{"compound": "KInF4", "space_group": "I-4m2, no. 119", "method": "GGA-PBE", "ΔEf [eV/atom]": -2.49}
{"compound": "Sn5SiGe6", "space_group": "P31m", "method": "PET-OMat-S (machine-learned potential)", "volume per atom [Å³ per atom]": 28.4}
{"compound": "LuTe3", "system": "sheet, on the lattice of YTe3", "method": "GGA-PBE", "average nearest-neighbor distance [Å]": 3.095, "distance between the outermost atomic planes [Å]": 8.951, "average distance from the Lu site to its 9 nearest neighbors [Å]": 3.228}
{"compound": "Mo3Fe3Ga2", "space_group": "R-3m", "method": "MACE-MPA-0 (machine-learned potential)", "C44 [GPa]": 48.77, "Hill-averaged Poisson ratio": 0.372, "longitudinal sound speed in the polycrystalline material [km/s]": 5.353, "transverse sound velocity vt of the polycrystalline aggregate [km/s]": 2.414, "Debye temperature from elastic constants [K]": 339.8}
{"compound": "PbCaCu2Se4", "space_group": "P4/mmm, no. 123", "method": "GGA-PBEsol", "remark": "doubtful: it includes the strain energy of another functional's geometry", "ΔEf [eV/atom]": -0.52}
{"compound": "TiCo2Be", "space_group": "Fm-3m, no. 225", "method": "GGA-PBEsol", "volume per atom [Å³ per atom]": 10.6}
{"compound": "MgZnO2", "space_group": "R-3m", "system": "-0.8% biaxial strain in the (0001) plane", "method": "PET-OMAD-S (machine-learned potential)", "volume per atom [Å³ per atom]": 9.4}
{"compound": "InAl3N4", "space_group": "P3m1, no. 156", "system": "at 8 GPa", "method": "HSE06 hybrid DFT", "computed E_gap [eV]": 2.66}
{"compound": "Zn5S2Te3", "space_group": "R3m, no. 160", "system": "-1.5% uniaxial strain along [1-100]", "method": "GGA-PBEsol", "volume per atom [Å³ per atom]": 24.2}
{"compound": "GaGe", "space_group": "I-4m2, no. 119", "method": "GGA-PBEsol", "mean density of states in a window of roughly ±0.2 eV centred on EF [states/eV per atom]": 0.453, "mean Fermi speed [10⁵ m/s]": 11.40}
{"compound": "SbInS2Te", "space_group": "Imm2", "method": "PET-OMAD-S (machine-learned potential)", "ΔEf [eV/atom]": -0.12}
{"compound": "SrNiOS", "space_group": "Pmmm, no. 47", "method": "GGA-PBE", "mass per unit volume [g/cc]": 4.425, "average nearest-neighbor distance [Å]": 2.257, "a [Å]": 3.928, "lattice constant b [Å]": 4.118, "unit cell dimension c [Å]": 4.509, "average distance from the Ni site to its 4 nearest neighbors [Å]": 2.109}
{"compound": "Al2SeS", "system": "sheet", "method": "GGA-PBE", "computed smallest valence-to-conduction band gap at the same k-point [eV]": 2.679}
{"compound": "CaZn2N2", "space_group": "P2/m, no. 10", "method": "PET-OMat-S (machine-learned potential)", "ΔEf [eV/atom]": -0.20}
{"compound": "ThGa", "space_group": "Pnma, no. 62", "system": "-1.5% uniaxial strain along [001]", "method": "GGA-PBEsol", "volume per atom [Å³ per atom]": 24.5, "lab value": "unstrained ThGa (Pnma): volume 25.58 Å³/atom (diffraction)"}
{"compound": "Cs2PbMgBr6", "space_group": "Pmm2, no. 25", "method": "HSE06@PBE", "computed smallest valence-to-conduction band gap at the same k-point [eV]": 2.571}
{"compound": "Cs2PdF6", "space_group": "Fm-3m", "system": "+2% uniaxial strain along [111]", "method": "WC", "strain energy per atom [meV atom⁻¹]": 0.517, "stress along the uniaxial loading direction (positive for tension) [GPa]": 0.382}
{"compound": "NbO2", "system": "sheet, +1.6% uniaxial strain along a shortest lattice vector, other dimensions held", "method": "GGA-PBE", "remark": "doubtful: the cells may differ in a second way, such as a distortion that only some of them made, so their differences needn't come from the stated change", "vacuum work function [eV]": 7.02}
{"compound": "cubic SrNbO3", "system": "+2.4% biaxial strain in the (001) plane", "method": "GGA-PBE", "mass per unit volume [g/cc]": 5.474, "average nearest-neighbor distance [Å]": 2.211, "min. Sr–1NN distance [Å]": 2.888, "maximum first-shell Sr–neighbour separation r_max [Å]": 2.941, "strain perpendicular to the (001) plane [%]": -1.355}
{"compound": "W2MoS4Se2", "system": "sheet", "method": "HSE03", "computed smallest valence-to-conduction band gap at the same k-point [eV]": 2.186}
{"compound": "ZnSnS2", "space_group": "P-6m2, no. 187", "method": "rev-vdW-DF2", "volume per atom [Å³ per atom]": 27.6}
{"compound": "WMoS3Te", "space_group": "P21/m", "method": "rVV10", "remark": "without LO-TO splitting", "highest Γ-point phonon frequency [1/cm]": 408}
{"compound": "SnSi2C3", "space_group": "P3m1", "system": "-1% biaxial strain in the (0001) plane", "method": "PET-OMAD-S (machine-learned potential)", "minimum optical phonon frequency ω_min at the Γ point (imaginary modes negative) [1/cm]": 129.0}
{"compound": "A15 Nb3Sb", "system": "+2% uniaxial strain along [110]", "method": "GGA-PBEsol", "remark": "doubtful", "mean density of states in a window of roughly ±0.2 eV centred on EF [states/eV per atom]": 0.494}